First-principles data

Mg6GeO8 (space group Fm-3m) / DFT-PBEsol / lattice constant a 8.400 Å / density 3.882 g/cm³ / mean distance to the nearest neighbour 2.015 Å / mean distance from Mg to its 6 nearest neighbours 2.105 Å
zirconium chloronitride (ZrNCl), N-site C in a sheet, 1 in 8 / DFT (r2SCAN) / lattice constant a 3.544 Å / lattice constant b 4.147 Å / height between the outermost atoms 5.667 Å / mean distance from the doped site to its 4 nearest neighbours 2.173 Å / change in area per atom 0.550 %
Ti4Ir7Si6 (space group Im-3m) / DFT (r2SCAN) / lattice constant a 7.882 Å
wurtzite InP (space group P63mc) / DFT (r2SCAN) / lattice constant a 4.169 Å / lattice constant c 6.842 Å; vs measured: InP (P63mc): a = 4.142, c = 6.801 Å (nanostructure, X-ray diffraction)
MgZn5S3Se3 (space group Cm), P substituting for S (next to 2 Mg and 2 Zn), 11.1% P / DFT (r2SCAN) / lattice constant a 14.67 Å / lattice constant b 3.954 Å / lattice constant c 9.336 Å / mean distance from the doped site to its 4 nearest neighbours 2.409 Å / change in volume per atom 0.350 %
Hf$_{3}$Zr$_{3}$Ti$_{2}$N$_{8}$ (space group Cm) / DFT (r2SCAN) / lattice constant a 10.54 Å / lattice constant b 3.172 Å / lattice constant c 11.00 Å
Pd$_{2}$Ni$_{5}$ (space group R-3m) / DFT-PBEsol / lattice constant a 2.579 Å / lattice constant c 43.00 Å
zinc molybdenum oxide (ZnMoO$_{4}$) (space group P2/c) / hybrid DFT (HSE06) / lattice constant a 4.700 Å / lattice constant b 5.781 Å / lattice constant c 4.855 Å / β of the conventional cell 90.51 °; vs measured: a = 4.699, b = 5.749, c = 4.904 Å (powder X-ray diffraction, on the paper's own axes)
InCdGaF6 (space group P312) / DFT (r2SCAN) / lattice constant a 5.606 Å / lattice constant c 5.639 Å
Cd$_{6}$ZnS$_{2}$Se$_{5}$ (space group R3m), Cd-site Ga (site 1 of 6), 1 in 24 / DFT (r2SCAN) / lattice constant a 4.229 Å / lattice constant c 72.90 Å / mean distance from the doped site to its 4 nearest neighbours 2.488 Å / change in volume per atom -0.174 %
FeAlGe (space group P4/nmm) / DFT-PBEsol / lattice constant a 3.915 Å / lattice constant c 5.468 Å
V3Ag2SbS6 (space group P31m), P substituting for S (3-fold site), 1 in 18 / DFT (r2SCAN) / lattice constant a 5.488 Å / lattice constant c 8.105 Å / mean distance from the doped site to its 3 nearest neighbours 2.345 Å / change in volume per atom 0.107 %